DFT results

Rb12Zr6AsF33 [P1] by r²SCAN -> enthalpy of formation -3.5 eV per atom
K2MoO3S [#12] by r2SCAN, of the electrons alone, at long wavelengths -> n_max − n_min 0.159, RI 1.741
RbNaHF [P4/nmm] by HSE -> calculated band gap 4.9 eV
TlTeO2F [#8] by r²SCAN -> electronic part of the relative permittivity at the r²SCAN level 4.07
Li2RhSb [#216], pH: 7 by a Pourbaix diagram (r2SCAN, with tabulated energies of ions and oxides) -> aqueous decomposition free energy ΔG_pbx at 0 V and pH 7 1.15 eV per atom, fraction of non-O, non-H atoms dissolved or released as gas at pH 7 and 0 V 50 %, V(O-containing solid products)/V(parent) at pH 7, E = 0 V 0.0
ZnZr2N3 [R3m] by r2SCAN+rVV10 -> density ρ 6.60 g/cc, ΔE vs. competing phases 70 meV atom⁻¹, cohesive energy Ec 6.09 eV per atom, density of states at the Fermi level 0.21 per eV per atom
K2Zn2O3 [#14] by r2SCAN+rVV10 -> enthalpy of formation -1.6 eV per atom
TiMoSn [#63] by r²SCAN -> atomic volume 18 Å3/atom
CsAuF3 [#139] by r2SCAN+rVV10 -> magnetic moment per atom 0.0 μB/atom
RbNaTe [P4/nmm] by DD-RSH-CAM with spin-orbit coupling -> calculated bandgap difference (lowest direct − fundamental, DD-RSH-CAM) 0.04 eV
PdPt2In2Ga [#65] by r2SCAN+rVV10 -> spin polarization P of the electric current (P < 0 for minority spin) 0.0 %, square root of the Fermi-surface average of v_F² 9.94 10⁵ m/s, minimum plasma frequency over all directions 2.65 eV, resistivity–mean free path product 16.0 10⁻¹⁶ Ω m², best-axis ρλ product 6.4 10⁻¹⁶ Ω m², ρλ figure of merit along the least favorable axis 68.1 10⁻¹⁶ Ω m²
Th3In4 [#148] by GGA-PBE -> enthalpy of formation -0.3 eV per atom